{"formula": "NaCl-type SnSe", "xc": "SCAN+rVV10", "volume [Å³ per atom]": 27.0, "measured": "volume = 27.27 Å³/atom (diffraction)"}